Crystal & Symmetry & measured & Method & Mean atomic volume [Å^3/atom] \\
\hline
NaAlS2 & Pmc21 & - & HSEsol & 23 \\
Be3OF4 & P2/m & - & DFT-r2SCAN & 10 \\
ZrSi & Pnma & ZrSi (Cmcm): volume 17.49 Å³/atom (diffraction) & DFT-PBEsol & 17 \\
Ni2SbTe3 & P21 & - & r²SCAN+rVV10 & 21 \\
Na2Ga2O3 & C2/m & - & DFT-r2SCAN & 13 \\
ScRh2Sb & Fm-3m & - & DFT-r2SCAN & 17 \\
NaLiGa2S4 & I-4 & - & r²SCAN+rVV10 & 21 \\
CuAlF6 & P21/c & - & DFT-PBE & 12 \\
SnGe5Te3 & P3m1 & - & r²SCAN+rVV10 & 28 \\
LiCu4As2 & R-3m & - & DFT-r2SCAN & 15 \\
Cs2InAsTe & Ima2 & - & DFT-r2SCAN & 44 \\
KLi(N3)2 & C2/m & - & DFT-r2SCAN & 15 \\